Calculated properties

[r²SCAN] Cu₅NiSn₂ (Pmm2), uniaxial [001] strain of +2.4%, laterally clamped: density of states within about 0.2 eV of the Fermi level = 0.332 states/eV per atom, uniaxial stress, positive in tension = 3.716 GPa
[SevenNet-0 (machine-learned potential)] BaHgPb (C2/m), +4.5% biaxial (001) strain at constant perpendicular cell length: energy relative to the unstrained cell = 22.08 meV/atom, mean in-plane stress, positive in tension = 1.971 GPa
[LDA] WSe₃ (P4/mbm), +1.5% biaxial (001) strain at constant perpendicular cell length (remark: doubtful: the gap is so narrow that the bands may be crossed or inverted): computed band gap = 0.14 eV
[r2SCAN+D3(BJ)] Cu4In3GaO8 (P2/m) (remark: doubtful: it includes the strain energy of another functional's geometry): formation energy = -1.37 eV/atom
[r²SCAN] MnFe₂Pd₃Ni₆ (Pmm2): net magnetic moment = 1.28 μB/atom
[HSE] antifluorite Na₂O: computed smallest direct gap = 3.425 eV
[MACE-MPA-0 (machine-learned potential)] BaAuBi (P6₃/mmc): volume = 33.4 Å³/atom; vs experimental value: volume = 31.84 Å³/atom (diffraction)
[HSE06@PBE] quartz-type GeO₂, at 4.5 gigapascals: computed band gap = 5.37 eV; vs experimental value: GeO2 (hexagonal, quartz type, P3121) at ambient pressure: band gap = 6.6 eV
[GGA-PBE] Cu₃TaSe₂S₂ (Cmm2), +1% equibiaxial strain in (001): computed band gap = 1.67 eV
[MACE-MPA-0 (machine-learned potential)] VCo2Si6 (P-3m1): volume = 13.7 Å³/atom
[GGA-PBEsol] MgZnO2 (Cm), +0.75% biaxial strain in the (001) plane: volume = 11.9 Å³/atom
[r²SCAN] AgBiPCl, isolated sheet, biaxial in-plane strain ε = +1%: lowest optical phonon at the zone centre (negative if imaginary) = 22.74 cm⁻¹
[SevenNet-0 (machine-learned potential)] LaScO₃ (P3m1): lowest optical phonon at the zone centre (negative if imaginary) = 118.0 cm⁻¹
[GGA-PBEsol] Na₂TaNbO₆ (Pm): mean electron effective mass = 0.46 m_e
[r²SCAN] SnSi₁₁ (C222): volume = 16.3 Å³/atom
[MACE-MPA-0 (machine-learned potential)] SnAs (R3m), in the BiAs lattice (remark: doubtful: it relaxed to a cell whose proportions differ from the given one's by over 8%; without LO-TO splitting): highest zone-center phonon frequency = 146 cm-1